When Mg4AlB10 (P6/mmm) is calculated with r2SCAN, the states at the Fermi level per eV per atom of its element (Al 3p) is 0.045 and the states at the Fermi level per eV per atom of its element (B 2p) is 0.24.

We ran r2SCAN+U on Bi2CuIrO8 (Cmmm) and found that its electrons per atom (filled shells, Ir 5d) is 6.4, its band centre from the Fermi level (filled shells, Ir 5d) is -4.29 eV, its electrons per atom (filled shells, O 2p) is 4.9 and its band centre from the Fermi level (filled shells, O 2p) is -3.85 eV.

When Rb3K3CdBr8 (R-3m) is calculated with r2SCAN+rVV10, the electron effective mass is 0.52 electron masses.

We ran r2SCAN+rVV10 on Tl4SnTe3 (I4/mcm) and found that its volume is 31.7 Å³ per atom. When it is measured, the volume is 31.84 Å³/atom (diffraction).

We ran r2SCAN shifted to the HSE06 gap on BaSrGeO4 (P21/m) and found that its refractive index at 589 nm (along b) is 1.76, its refractive index at 589 nm (at 34° from a) is 1.78 and its refractive index at 589 nm (at 15° from c) is 1.81.

When AgAsP2Se6 (R-3) is calculated with r2SCAN+rVV10 shifted to the HSE06 gap, the refractive index at 589 nm (across c) is 4.61 and the refractive index at 589 nm (along c) is 3.62.

When Mg5Rh2 (R-3m) is calculated with r2SCAN, the reflectance (450 nm) is 49 %, the reflectance (550 nm) is 53 %, the reflectance (633 nm) is 59 % and the reflectance (650 nm) is 60 %.

We ran r2SCAN on TaMnCo (Imma) and found that its colour CIELAB (L*) is 82, its colour CIELAB (a*) is 0.00, its colour CIELAB (b*) is 2 and its colour CIELAB (C*) is 2.

We ran r2SCAN with spin–orbit coupling on C14H8N6O2 (P21/c) and found that its valence spin splitting is 0.00 meV, its valence spin splitting coefficient α is 0.00 eV Å, its conduction spin splitting is 0.00 meV and its conduction spin splitting coefficient α is 0.00 eV Å.

We ran r2SCAN on Hf2FePdSb2 (I-42d) and found that its electrons per atom (filled shells, Hf 5d) is 3.1, its band centre from the valence band top (filled shells, Hf 5d) is -2.31 eV, its electrons per atom (filled shells, Fe 3d) is 7.2, its band centre from the valence band top (filled shells, Fe 3d) is -1.03 eV, its electrons per atom (filled shells, Pd 4d) is 9.2 and its band centre from the valence band top (filled shells, Pd 4d) is -4.32 eV.

When C14H12N2O6Zn (C2/c) is calculated with r2SCAN+rVV10 shifted to the HSE06 gap, the refractive index at long wavelengths is 1.89, the electronic permittivity is 3.58, the refractive index at 589 nm is 2.00, the birefringence at long wavelengths is 0.080, the birefringence at 589 nm is 0.164 and the Abbe number is 8.9.

We ran r2SCAN on PtRhO4 (Cmmm) and found that its volume is 10.6 Å³ per atom.

We ran r2SCAN shifted to the HSE06 gap on CuScOSe (P4/nmm) and found that its refractive index at long wavelengths is 2.83, its electronic permittivity is 7.99, its refractive index at 589 nm is 3.15, its birefringence at long wavelengths is 0.045, its birefringence at 589 nm is 0.105 and its onset of direct absorption at 1 per μm is 2.45 eV.

We ran r2SCAN+rVV10 on Rb2CuBr7 (I4/mmm) and found that its energy above hull is 45 meV/atom, its cohesive energy is 2.54 eV/atom and its density is 4.03 g/cm³.

When RaBrF (P4/nmm) is calculated with r2SCAN+rVV10 shifted to the HSE06 gap, the onset of direct absorption at 1 per μm is 6.17 eV, the calculated onset above band gap is 0.04 eV, the onset of direct absorption at 10 per μm is 6.87 eV, the direct absorption at 589 nm is 0.00 per μm and the efficiency of an ideal solar cell 0.5 μm thick by direct absorption is 0.0 %.

We ran r2SCAN on La4Ni2Rh (Fdd2) and found that its field gradient Vzz (Ni) is -7.74 ×10²¹ V/m², its field gradient's asymmetry (Ni) is 0.10, its quadrupole coupling size (Ni) is 30.3 MHz, its highest NQR line (Ni) is 15.2 MHz, its field gradient Vzz (Rh) is -14.3 ×10²¹ V/m² and its field gradient's asymmetry (Rh) is 0.14.

When RbK2NaI4 (P2/m) is calculated with r2SCAN+rVV10, the volume is 42.0 Å³ per atom.

When Cs2Zn5(HPO4)6·4H2O (P-1) is calculated with HSE06, the calculated band gap is 6.40 eV.

When Y4PdAg (F-43m) is calculated with r2SCAN, the states at the Fermi level is 0.84 per eV per atom.

We ran r2SCAN+rVV10 on La6GeSe5 (C2/m) and found that its interband ε2 (3 eV) is 4.6 and its interband ε2 (5 eV) is 7.6.

We ran r2SCAN on Mg2Au4ZnAl (R-3m) and found that its volume is 16.6 Å³ per atom.

When ScCuZn4 (Pmma) is calculated with r2SCAN, the resistivity times mean free path along worst axis is 19.0 ×10⁻¹⁶ Ω m².

When Ca3Ga4Ge2 (C2/m) is calculated with r2SCAN, the shear modulus is 42.5 GPa, the Young's modulus is 101 GPa, the Poisson ratio is 0.19, the density is 4.47 g/cm³, the hydrostatic bulk modulus is 51.3 GPa and the universal anisotropy index is 0.59.

We ran r2SCAN+U on Sr4Nb3MoO12 (Im-3m) and found that its mean Bader charge (Sr) is 1.64 e, its mean Bader charge (Nb) is 2.60 e, its mean Bader charge (Mo) is 2.00 e and its mean Bader charge (O) is -1.36 e.

When Y4CoZn (C2/c) is calculated with r2SCAN, the log moment slope with log volume is 1.17 and the hydrostatic bulk modulus is 49.1 GPa.

We ran r2SCAN on Fe5Zn (Cmmm) and found that its elastic constant (C11) is 186 GPa, its elastic constant (C12) is 141 GPa, its elastic constant (C13) is 148 GPa, its elastic constant (C22) is 278 GPa, its elastic constant (C23) is 54.6 GPa and its elastic constant (C33) is 287 GPa.

When LaMn6Al6 (Imm2) is calculated with r2SCAN, the magnetic moment is 0.00 μB per atom.

We ran r2SCAN on Lu5Pt3 (P63/mcm) and found that its interband ε2 (0.5 eV) is 70, its interband ε2 (0.75 eV) is 50, its interband ε2 (1 eV) is 40, its interband ε2 (1.25 eV) is 34, its interband ε2 (1.5 eV) is 27 and its interband ε2 (2 eV) is 19.

When K2UMoO6 (I4/mmm) is calculated with r2SCAN+U, the energy above hull is 77 meV/atom and the density is 6.01 g/cm³.

We ran r2SCAN+rVV10 on Ba3Bi2 (I-42d) and found that its electrons per atom (filled shells, Ba 5p) is 6.0, its band centre from the valence band top (filled shells, Ba 5p) is -13.76 eV, its electrons per atom (filled shells, Bi 6s) is 1.8, its band centre from the valence band top (filled shells, Bi 6s) is -9.52 eV, its electrons per atom (filled shells, Bi 6p) is 4.9 and its band centre from the valence band top (filled shells, Bi 6p) is -1.03 eV.

When Sr2PtAuIn4 (Amm2) is calculated with r2SCAN, the volume is 25.2 Å³ per atom.

When MgPtIn5 (P4/mmm) is calculated with r2SCAN, the states at the Fermi level per eV per atom of its element (Pt 5d) is 0.23, the states at the Fermi level per eV per atom of its element (In 5s) is 0.14 and the states at the Fermi level per eV per atom of its element (In 5p) is 0.30.